DFT results

formula	space group	system	theory	remark	calculated band gap E_g [eV]	expt.
Sc2GaZr3N6	C2/m, monoclinic	-	r²SCAN	-	0.00	-
CaTiN2	R-3m, rhombohedral	-	EV93	-	0.18	-
V2WMo2	R-3m, rhombohedral	-	LDA	-	0.00	-
YMo2B6	P6/mmm, hexagonal	constrained to the YNb2B6 lattice	HSE06	-	0.00	-
KRbS	P6_3/mmc, hexagonal	-	HSE06	-	2.83	-
Ta2TiMoP4	Pmm2	-	HSE06	-	0.00	-
SbSeCl	P2_1/m, monoclinic	constrained to the AsSeCl lattice	rVV10	-	0.77	-
LaZn4Pd	F-43m, cubic	-	HSE06	-	0.00	-
In2GaAs3	P3m1, trigonal	-	MVS	-	1.07	-
ScInN2	P4/nmm	-1.5% biaxial strain in the (001) plane	TPSSh	-	1.14	-
CaAg2Sn	Fm-3m	-	PBEsol	-	0.00	-
LaTaO4	Cmc21	-	r²SCAN	-	3.89	-
CsH2I	Pmmn, orthorhombic	-	evGW@r2SCAN	-	7.92	-
CoNiB2	Amm2, orthorhombic	pressurized to 8 GPa	optB88-vdW	-	0.00	-
K3NaCu2As2	Pm, monoclinic	-	optB88-vdW	-	0.98	-
Ca2LaTaO6	R-3, rhombohedral	-1.6% (0001) biaxial strain	r²SCAN	-	4.54	-
ZnTe	P63mc	at 4 GPa	RS-DDH	-	2.47	ZnTe (F-43m) at ambient pressure: band gap = 2.26 eV (298 K)
Ga5P4Sb	R3m, rhombohedral	pressurized to 4.5 GPa	evGW0@r2SCAN	doubtful	0.85	-
InGa3NP2As	Pmm2, orthorhombic	+3% (001) biaxial strain, out-of-plane dimension fixed	HSE06	-	0.55	-
ZrO2	P42/nmc	at 20 GPa	LDA	-	3.96	ZrO2 (tetragonal, P42/nmc) at ambient pressure: band gap = 5.8 eV
WInO4	Cmmm, orthorhombic	+2% (001) biaxial strain	TPSS	-	0.00	-
rhombohedral tetraaluminium tricarbide	-	-2.4% strain applied along the [11-20] axis	PBEsol	-	1.02	unstrained Al4C3 (R-3m): band gap = 2.3 eV (single crystal, optical absorption)
In3P2N	P3m1	-	r²SCAN	-	0.00	-
sphalerite zinc monoselenide	-	+2.25% strain applied along the [110] axis	HSE06	-	2.32	unstrained ZnSe (F-43m): band gap = 2.58 eV (298 K, direct)
L10 PdCd	-	-	HSE03+SOC	-	0.00	-
SrInP	P3m1, trigonal	-	LDA	-	0.58	-
cubic potassium metatantalate	-	+1.2% strain applied along the [001] axis	HSE06	-	3.53	unstrained KTaO3 (Pm-3m): band gap = 3.5 eV (powder, diffuse reflectance)
AgInCl3Br	P1, triclinic	-	LDA	-	2.17	-
InAlPSb	P3m1, trigonal	-	B3LYP	-	1.06	-
TiHfZr2	P4/mmm, tetragonal	-	PBEsol	-	0.00	-
Mg3ZnSe4	P-43m, cubic	-	AM05	-	2.16	-
BiInS3	P2_1/m, monoclinic	+1.6% (010) biaxial strain	DD-RSH-CAM	-	2.18	BiInS3 (Pnma): band gap = 1.3 eV (film, 500 nm, optical absorption)